{"compound": "monoclinic ordered Hg0.5Cd0.5Se", "space_group": "Cm, no. 8", "method": "r²SCAN0", "calculated band gap [eV]": 1.46}
{"compound": "CaSc2ZrO6", "space_group": "R3", "system": "+3.6% shear strain between [11-20] and [0001]", "method": "HLE17", "calculated smallest direct gap [eV]": 4.638}
{"compound": "rock-salt potassium fluoride", "system": "-1.6% biaxial strain in the (111) plane", "method": "PBEsol+D3(BJ)", "volume [Å³ per atom]": 17.6, "experiment": "unstrained KF (Fm-3m): volume 19.11 Å³/atom (diffraction)"}
{"compound": "Ba2ErTaO6", "space_group": "Fm-3m", "method": "DFT-PBEsol", "energy of formation [eV per atom]": -3.18}
{"compound": "Si3Ge", "space_group": "Fm-3m", "method": "DFT-HSE06", "calculated band gap [eV]": 0.00}
{"compound": "tetragonal Al3PAs2", "space_group": "I-4m2, no. 119", "method": "DFT-PBEsol", "remark": "without LO-TO splitting", "top optical phonon [cm⁻¹]": 424}
{"compound": "orthorhombic BAl3P3As", "space_group": "Pmm2, no. 25", "method": "BEEF-vdW", "mean electron mass [electron masses]": 0.42}
{"compound": "Mg3HgSe4", "space_group": "Cmmm", "method": "vdW-DF3-opt2", "energy of formation [eV per atom]": -0.94}
{"compound": "orthorhombic tin disulfide (SnS2)", "space_group": "Ibam, no. 72", "method": "r²SCAN+D3(BJ)", "remark": "without LO-TO splitting", "top optical phonon [cm⁻¹]": 402, "experiment": "SnS2 (P-3m1): highest zone-centre phonon 339 cm⁻¹ (single crystal, room-temperature far-infrared reflectivity)"}
{"compound": "rhombohedral Sc2RuCo3", "space_group": "R-3m, no. 166", "method": "WC", "net moment [μB per atom]": 0.37}
{"compound": "orthorhombic RuAl7", "space_group": "Fmmm, no. 69", "method": "DFT-HSE06", "calculated band gap [eV]": 0.00}
{"compound": "InGaBi2", "space_group": "P3m1", "method": "DFT-HSE06", "remark": "doubtful: it includes the strain energy of another functional's geometry", "energy of formation [eV per atom]": -0.04}